orthorhombic Bi2In2CuAg [F222]
functional: HSE06 hybrid DFT
computed electronic band gap: 0.00 eV

cubic Pt7Ge [Fm-3m], v_Pt^× center (next to 2 Ge and 10 Pt), 32-atom cell
functional: DFT (PBEsol)
mean density of states in a window of roughly ±0.4 eV centred on E_F: 0.921 states/eV per atom

Sr3MgO [Pm-3m]
functional: v2-sregTM
mean density of states in a window of roughly ±0.4 eV centred on E_F: 0.717 states/eV per atom

Cd2ZnS2Te [Cm], (010) surface, 8.3 Å film
functional: HSE06 hybrid DFT
conduction band minimum below the vacuum level: 3.62 eV

CdTiO3 [Pmc21], Zn substituting for Cd (site 1 of 2), 1 in 8
functional: HSE06 hybrid DFT
computed largest gap near E_F: 3.907 eV
computed E_gap (HOMO-LUMO): 3.907 eV
measured: undoped CdTiO3 (Pnma): band gap = 2.8 eV (powder, diffuse reflectance)

CdZn3S2Se2 [Cm], (010) surface, 4.0 Å film
functional: DFT-LDA
IP: 6.10 eV

orthorhombic SnPd4 [Fdd2], v_Pd^× center (13-fold site), 30-atom cell
functional: r2SCAN meta-GGA
avg. 1NN radial relaxation around the defect (+ outward, − inward): -0.052 Å
maximum host-atom displacement Δr_max: 0.243 Å

tetragonal TiMnLaGe2 [I-4m2], (1 0 0) surface, 4.1 Å film
functional: DFT (PBEsol)
remark: doubtful
mean nearest-neighbor separation: 2.568 Å
geometric slab thickness excluding atomic radii: 3.266 Å
shortest nearest-neighbor distance: 2.408 Å

tetragonal Cu2MnMgS4 [I-42m], Ag_Cu center, 1 in 8
functional: DFT (PBEsol)
lattice parameter a: 5.350 Å
cell parameter along the c axis: 10.46 Å
average distance from the impurity site to the 4 nearest atoms: 2.447 Å
change in average atomic volume: 1.656 %

trigonal ordered WSe0.5Te1.5 [P-3m1], W_Te^× center (site 1 of 3), 48-atom cell, from the pure elements
functional: SevenNet-l3i5 (machine-learned potential)
remark: doubtful: it includes the strain energy of another functional's geometry
E_f: 3.99 eV

CuAgAl2Te4 [I-4]
functional: HSE06 hybrid DFT
volume per atom: 29.1 Å³/atom

tetragonal CuAgW [I4mm]
functional: HSE06 hybrid DFT
mean density of states in a window of roughly ±0.2 eV centred on E_F: 0.470 states/eV per atom
Fermi-surface average of v_F: 5.862 10⁵ m/s